DFT results

DFT-PBEsol predicts that WCoAl10 (R-3, No. 148) has a crystallographic density Dx of 4.775 g/cc, a mean NN distance of 2.666 Å, a unit cell dimension a of 4.875 Å, a lattice parameter c of 25.98 Å and an average W-site bond length (12 nearest neighbors) of 2.770 Å.
DFT (LDA) predicts that SiP2O7 (P6_3/m, No. 176) (biaxially strained by +2% in the (0001) plane) (remark: doubtful) has an orientationally averaged effective hole mass (harmonic average) of 1.764 m0.
MACE-MPA-0 (machine-learned potential) predicts that HfPt7Si8 (Pm, No. 6) has a shear modulus (VRH average) of 53.14 GPa, an E_VRH of 144.5 GPa, a Hill-averaged Poisson ratio of 0.359, an isotropic aggregate VP of 4.548 km s⁻¹, a S-wave velocity of the polycrystalline material of 2.131 km s⁻¹ and a θD^el of 285.3 K.
RPBE gives Al4P3As (R3m) a calculated electronic band gap of 1.46 eV.
DFT-r2SCAN gives ordered Hg0.5Zn0.5S (P3m1, No. 156) (remark: doubtful: it includes the strain energy of another functional's geometry) a formation enthalpy of -0.58 eV per atom.
rSCAN gives ordered GaAs0.25Sb0.75 (P3m1, No. 156) (remark: doubtful: it includes the strain energy of another functional's geometry) a formation enthalpy of -0.24 eV per atom.
SevenNet-0 (machine-learned potential) predicts that ZrSi3O8 (Pm, No. 6) has a cell volume per atom of 14.4 Å3/atom.
DFT-PBEsol predicts that a 2D sheet of SnSe2 has an orientationally averaged effective hole mass (harmonic average) of 0.347 m0.
MACE-MPA-0 (machine-learned potential) predicts that TaWSe4 (Cmmm) (remark: without LO-TO splitting) has a maximum zone-center phonon frequency (no LO-TO splitting) of 250 cm^-1.
rigid-ion Morse (force field) gives ordered Mg0.5Zn0.5O (P-4m2, No. 115) (biaxially strained by +1% in the (001) plane) a cell volume per atom of 11.9 Å3/atom.
MACE-MPA-0 (machine-learned potential) predicts that TaWS4 (P-3m1) (remark: doubtful: it includes the strain energy of another functional's geometry) has a formation enthalpy of -0.90 eV per atom.
PBE+D3(BJ) predicts that TaWMo2S8 (Pmm2, No. 25) ([001] axis strained uniaxially by +0.8%) has a unit cell dimension a of 3.187 Å, a lattice constant b of 11.95 Å, a lattice parameter c of 5.577 Å, a crystallographic density Dx of 6.356 g/cc, a mean NN distance of 2.413 Å and a minimum first-shell coordination distance d_min of S of 2.408 Å.
DFT-r2SCAN gives Sr3HfTi2O9 (P4/mmm, No. 123) (biaxially strained by -0.5% in the (100) plane) (remark: doubtful) an orientationally averaged effective hole mass (harmonic average) of 1.256 m0.
DFT-r2SCAN predicts that ordered GeSe0.4Te0.6 (R-3m, No. 166) has a cell volume per atom of 24.7 Å3/atom.
r2SCAN+D3(BJ) predicts that Hg4CdSeTe4 (R3m, No. 160) has a cell volume per atom of 33.6 Å3/atom.
PBE+U predicts that FeNbO3F2 (Cmcm, No. 63) has a unit cell dimension a of 3.527 Å, a lattice constant b of 10.27 Å and a lattice parameter c of 10.52 Å.
DFT-r2SCAN predicts that ordered Hf0.75Zr0.25O2 (P1, No. 1) (biaxially strained by -0.75% in the (001) plane) has a longest Hf–X distance (X = first-shell neighbor) of 2.232 Å and an out-of-plane strain normal to (001) of 0.504 %.
DFT-PBE gives L12 Fe3Ga (Pm-3m, No. 221) (remark: doubtful) a spin polarization P close to the Fermi level of -56.11 %.
optB86b-vdW gives hcp Ru (P6_3/mmc, No. 194) (biaxially strained by +0.75% in the (0001) plane) (remark: without LO-TO splitting) a maximum zone-center phonon frequency (no LO-TO splitting) of 261 cm^-1.
DFT-PBEsol predicts that CaCu2ZrS4 (Pc) has a cell volume per atom of 17.2 Å3/atom.
MACE-MPA-0 (machine-learned potential) predicts that Sr2NbSnO6 (P4/mmm) has a shear modulus (VRH average) of 72.07 GPa, an E_VRH of 182.9 GPa, a C11 of 227.8 GPa, a C12 of 106.4 GPa, a C13 of 65.18 GPa and a C33 of 259.8 GPa.
HSEsol predicts that a 2D sheet of HfTi2Se6 (in-plane uniaxial ε = +2.4%, ⊥ shortest lattice translation, other dimensions kept constant) (remark: doubtful: the step to a band edge, which was taken from another method's bands, may not hold here) has a calculated minimum direct band gap of 0.743 eV.
DFT-r2SCAN gives Ir3CuAl12 (Pmm2, No. 25) (at 2.5 GPa) a DOS near EF (about ±0.4 eV) of 0.220 states/eV per atom.
DFT (LDA) predicts that Pt4PdNi3Si8 (Pm, No. 6) has a DOS near EF (about ±0.4 eV) of 0.254 states/eV per atom.
PBE+D3(BJ) predicts that In4TeSeS2 (P3m1, No. 156) (+1.5% equibiaxial strain in (0001), other strain components zero) has a mean NN distance of 2.668 Å, a minimum first-shell coordination distance d_min of S of 2.594 Å and a longest S–X distance (X = first-shell neighbor) of 2.596 Å.
SevenNet-0 (machine-learned potential) gives TiO2 (P6_422, No. 181) (biaxially strained by -3% in the (0001) plane) a strain energy per atom of 6.000 meV/atom and an average in-plane stress (tensile positive) of -1.643 GPa.
WC predicts that L12 Au3Cu ([001] axis strained uniaxially by +1%) (remark: doubtful) has a DOS near EF (about ±0.2 eV) of 0.330 states/eV per atom.
DFT-PBE gives TiWSi4 (Amm2, No. 38) (biaxially strained by -2.4% in the (001) plane) (remark: doubtful) a strain energy per atom of 13.12 meV/atom.
DFT-PBEsol predicts that a sheet of VSnS4 (+2% biaxial strain in its plane) has a mean NN distance of 2.407 Å, an out-of-plane distance between the outermost atoms of 2.798 Å, a minimum first-shell coordination distance d_min of V of 2.362 Å and a longest V–X distance (X = first-shell neighbor) of 2.394 Å.
DFT-PBE gives CaF2-type CoSi2 a C44 of 86.43 GPa. When it is measured, the C44 is 84 GPa (single crystal, 298 K, ultrasonic).
SCAN predicts that Ta2NbCN2 (Cm, No. 8) has a calculated electronic band gap of 0.00 eV.
DFT (LDA) gives SnSSe (P2/m, No. 10) a calculated electronic band gap of 0.59 eV. When SnSSe (alloy, P-3m1) is measured, the band gap is 1.59 eV (nanostructure, diffuse reflectance).